DFT results

HSE06 gives alpha-lead(II) oxide (-1.5% biaxial strain in the (001) plane, other dimensions held) a calculated E_gap of 1.77 eV. As measured, unstrained PbO (P4/nmm) has a band gap of 1.94 eV (300 K, optical absorption).
MACE-MPA-0 (machine-learned potential) predicts that In2AlP2As in P3m1 has a C44 of 23.63 GPa, a Poisson's ratio (Voigt–Reuss–Hill average) of 0.319, an empirically estimated Vickers hardness of 4.220 GPa, a polycrystalline longitudinal sound velocity of 4.962 km s⁻¹, a transverse sound velocity v_t of the polycrystalline aggregate of 2.556 km s⁻¹ and a Debye temperature from elastic constants of 289.6 K.
rev-vdW-DF2 gives TaMo3S5Se3 in P3m1, #156 (+2% biaxial strain in the (0001) plane) an average volume per atom of 19.8 Å3/atom.
LDA gives MoPtS4 in P-3m1, #164 a density of electronic states g(E) within roughly 0.4 eV on either side of the Fermi level of 0.346 states/eV per atom.
PBE predicts that molybdenum mononitride in P63/mmc, #194 (+1.5% biaxial strain in the (0001) plane) has an average volume per atom of 10.3 Å3/atom. Experimentally, unstrained MoN (P63mc) has a volume of 10.01 Å³/atom (diffraction).
PW91 gives lanthanum aluminate in I4/mcm, #140 (+3% shear strain between [110] and [001]) a calculated E_gap of 3.70 eV. In experiments on unstrained LaAlO3 (amorphous), the band gap is 5.6 eV.
PET-OMAD-S (machine-learned potential) predicts that ordered In0.4Ga0.6P in R3m, #160 has a frequency of the lowest Γ-point optical mode (negative values denote imaginary frequencies) of 41.98 cm^-1.
PBEsol predicts that LuPd2Si2 in I4/mmm, #139 has a density of electronic states g(E) within roughly 0.2 eV on either side of the Fermi level of 0.500 states/eV per atom.